Task: estimate the r²SCAN result for K2AsS3 (C2/m).
Answer: bulk modulus 17 GPa

Q: What does AFQMC on cohesion (against r²SCAN) give for ordered Mg0.5Zn0.5S (P-4m2)?
A: The correction by AFQMC to the cohesive energy is -0.01 eV per atom.

Task: estimate the r²SCAN result for Sr2H3I (P-3m1).
Answer: density 4.25 g/cm³, energy above competing phases 2 meV/atom and cohesive energy 2.99 eV/atom

Q: What does r²SCAN+U give for GeV3O9 (Cc)?
A: The density is 3.57 g/cm³ and the energy above competing phases is 59 meV/atom.

Q: What does r²SCAN+DMFT at 600 K with a fixed double counting, paramagnetic give for Co2Re (Fd-3m) (double counting: fixed, bands: r2scan, kelvin: 600)?
A: The paramagnet's gap by DMFT is 0.0 eV, the mass enhancement by DMFT is 1.42, the electronic heat capacity coefficient γ by DMFT, per formula unit is 17.5 mJ/(mol K²), the lasting local moment by DMFT is 0.31 μB and the instantaneous local moment by DMFT is 1.472 μB.

Q: What does r²SCAN give for the Al2Fe3Ge(11-20) surface (P63/mmc)?
A: The surface energy is 1.7 J/m².

Task: estimate the r²SCAN result for LiNb2O5 (P1).
Answer: largest atomic moment 0.37 μB and magnetisation 0.00 T

Q: What does HSE06 give for Ga2Si2O7 (C2/c)?
A: The calculated least direct gap is 5.94 eV.

Task: estimate the r²SCAN result for AlMnZr (Amm2).
Answer: density 5.55 g/cm³, energy above competing phases 31 meV/atom, cohesive energy 4.59 eV/atom and states at Fermi level 0.56 per eV per atom

Task: estimate the r²SCAN result for the Sn3ZnRb(1 1 1) surface (Cmcm).
Answer: surface energy 0.4 J/m²

Q: What does r²SCAN give for the (131) surface of V2Cr2C3 (Cmcm)?
A: The work function is 4.2 eV.

Q: What does r²SCAN+rVV10 give for La4CS3 (P2/c)?
A: The formation energy is -1.9 eV per atom.

Q: What does r²SCAN give for the (100) surface of CsCoF6 (R-3m)?
A: The surface energy is 0.1 J/m².

Q: What does HSE06 give for Al4Ga2O9 (P-3c1)?
A: The calculated least direct gap is 6.68 eV.

Q: What does r²SCAN give for the Pb8Te(2 1 0) surface (I4/mmm)?
A: The surface energy is 0.3 J/m².

Task: estimate the r²SCAN result for the MgSiAsP(0 1 2) surface (I212121).
Answer: ionization potential 5.4 eV

Q: What does HSE06 give for Mg5SrP4 (P-3m1)?
A: The calculated least direct gap is 2.70 eV.

Task: estimate the r²SCAN+rVV10 result for Sc2TeSe2 (Immm).
Answer: volume 27 Å³ per atom

Task: estimate the r²SCAN+rVV10 result for Cd4TeSeS2 (I-4).
Answer: volume 28 Å³ per atom

Q: What does r²SCAN give for tetragonal CoMg2H5?
A: The density is 2.93 g/cm³, the energy above competing phases is -59 meV/atom and the cohesive energy is 2.78 eV/atom.
In experiments on it, the density is 2.882 g/cm³.

Q: What does r²SCAN+rVV10 give for Ga2SrGe2O8 (P21/c)?
A: The volume is 15 Å³ per atom.
When it is measured, the volume is 14.68 Å³/atom (diffraction).

Q: What does PBEsol+DMFT at 600 K with a fixed double counting give for ScCo (Pm-3m) (double counting: fixed, bands: pbesol, kelvin: 600)?
A: The magnetic ions' share of the states at the poorer edge of the gap by DMFT, taken as 0 if there is no gap or a wide band sets it is 0.00 %.

Q: What does r²SCAN+rVV10 give for diamond (C)?
A: The shear modulus is 550 GPa and the Young's modulus is 1175 GPa.
When it is measured, the shear modulus is 532.6 GPa (diamond, single crystal, GHz-ultrasonic interferometry) and the Young's modulus is 1140 GPa (single crystal, GHz ultrasonic interferometry).

Q: What does r²SCAN give for Ni2Y3Si2 (Pbcm) (remark: the magnetic order is undecided)?
A: The net magnetic moment is 0.1 μB per atom.

Task: estimate the r²SCAN result for BaCuP (P63/mmc).
Answer: volume 23 Å³ per atom

Task: estimate the rev-vdW-DF2 result for orthorhombic SnS (Pnma).
Answer: exfoliation energy 31.0 meV/Å², depth of a free layer's highest filled level below the vacuum's 4.79 eV, net moment of a free layer 0 μB per nm², calculated excess of a free layer's least direct gap over its band gap 0.03 eV and calculated excess of a free layer's band gap over the crystal's 0.66 eV

Task: estimate the r²SCAN result for SrZrP2O8 (P-1).
Answer: density 3.91 g/cm³, energy above competing phases 5 meV/atom and cohesive energy 6.14 eV/atom

Q: What does diffusion Monte Carlo on cohesion (with LDA's fixed nodes, against r²SCAN) give for Al2MgSiN4 (Pc)?
A: The correction by diffusion Monte Carlo to the cohesive energy is 0.02 eV per atom.

Task: estimate the r²SCAN result for the IrGe(0 1 0) surface (Pnma).
Answer: work function 4.8 eV

Q: What does AFQMC on cohesion (with the RPA's size correction) give for Li5PS (P63/mmc)?
A: The cohesive energy by AFQMC is 3.17 eV per atom and the share of the cohesive energy that comes from correlation is 34 %.

Task: estimate the r²SCAN result for pyrite-type SiN2.
Answer: bulk modulus 351 GPa
In the lab, it shows a bulk modulus of 354 GPa.

Task: estimate the r²SCAN+U, by a search for non-collinear orders result for NiCu2SiO5 (C2/m).
Answer: net moment with spins free to turn 0.00 μB per formula unit